[HSE03] Al5Ta3 (Pmmm): calculated band gap = 0.00 eV
[DFT-HSE06] PbFr2Cl4 (I4/mmm): softest optical mode frequency at q = 0 (negative if unstable) = 11.57 cm^-1
[DFT-HSE06] Al2Ga2N3As (Cmm2): softest optical mode frequency at q = 0 (negative if unstable) = 139.6 cm^-1
[r2SCAN+rVV10] CuGaGe (F-43m): density of states within about 0.2 eV of the Fermi energy = 0.297 states/eV per atom, average electron speed at the Fermi level = 11.32 10⁵ m/s, orientationally averaged unscreened plasma frequency = 8.011 eV, orientationally averaged ρλ figure of merit = 9.236 10⁻¹⁶ Ω m²
[DFT (LDA)] RuHfI6 (P-31m), -0.75% (0001) biaxial strain: strain-induced change in total energy = 0.345 meV atom⁻¹, average in-plane stress (tensile positive) = -0.239 GPa
[HSE03] Al2GaInN4 (I-42m), +1.2% (001) biaxial strain: calculated lowest direct bandgap = 2.877 eV
[GAM] rock-salt GaN (Fm-3m): volume = 10.0 Å³/atom; vs measured: GaN (P63mc): volume 11.52 Å³/atom (diffraction)
[rMS-RPBEl] NiNbSi (P4/nmm): E_form = -0.70 eV per atom
[PET-OMat-S (machine-learned potential)] W6Ge2P (P-62m) (remark: without LO-TO splitting): highest phonon wavenumber at q = 0 (without LO–TO splitting) = 431 cm^-1
[DFT-PBEsol] ordered Sr0.5Ca0.5Br (R-3m): elastic constant C13 = 10.37 GPa, elastic constant C33 = 32.79 GPa, elastic constant C44 = 3.30 GPa, Hill-averaged Poisson ratio = 0.336, isotropic aggregate VP = 2.578 km/s, vt (polycrystal) = 1.283 km/s
[Stillinger-Weber (force field)] HgZnCdSe3 (Cc): bulk modulus B0 = 57 GPa
[DFT-PBEsol] Zn4BeS4Se (Imm2) (remark: without LO-TO splitting): highest phonon wavenumber at q = 0 (without LO–TO splitting) = 548 cm^-1
[MEAM (force field)] Si3C (P-3m1), +3% uniaxial deformation along [11-20]: strain-induced change in total energy = 7.845 meV atom⁻¹, σ_uniaxial (tensile > 0) = 5.601 GPa
[DFT-r2SCAN] Au2Nb (Cmcm): volume = 17.4 Å³/atom; vs measured: Au2Nb (P6/mmm): volume 16.89 Å³/atom (diffraction)
[AM05] NiTiSrAs2 (I-4m2): density of states within about 0.2 eV of the Fermi energy = 0.243 states/eV per atom
[r2SCAN+D3(BJ)] Tl2TeSeO6F2 (Pm) (remark: doubtful: the cell and its end members may not have kept one structure): alloy formation enthalpy from the P21/m parent compounds TlSeO3F and TlTeO3F = -0.704 meV atom⁻¹
[r2SCAN+rVV10] GaTlSSe (C2/m), +1.5% uniaxial deformation along [100]: maximum distance from Se to its first-shell neighbors = 2.837 angstrom, ⟨ε⊥⟩ = -1.051 %
[DFT-r2SCAN] alpha-Cr2Ti, +1% uniaxial deformation along [111]: density of states within about 0.2 eV of the Fermi energy = 0.483 states/eV per atom, strain-induced change in total energy = 0.965 meV atom⁻¹, σ_uniaxial (tensile > 0) = 2.320 GPa
[DFT-r2SCAN] Ti2CN (P-3m1): volume = 9.8 Å³/atom
[OFR2] Al6PdGe2 (P-62m): E_form = -0.15 eV per atom
[PET-MAD-S 1.6 (machine-learned potential)] SrGe2Bi (P4/mmm): E_form = -0.18 eV per atom
[DFT-r2SCAN] CsNaS2 (Imm2): volume = 37.7 Å³/atom
[DFT-PBEsol] BiInS (P21/m): theoretical density = 6.881 g/cm^3, avg. NN distance rNN = 2.657 angstrom, cell parameter a = 4.861 angstrom, unit-cell parameter b = 4.088 angstrom, lattice constant c = 8.668 angstrom, conventional-cell β = 94.25 degrees
[DFT-r2SCAN] In2S2Se (Cc): calculated band gap = 1.46 eV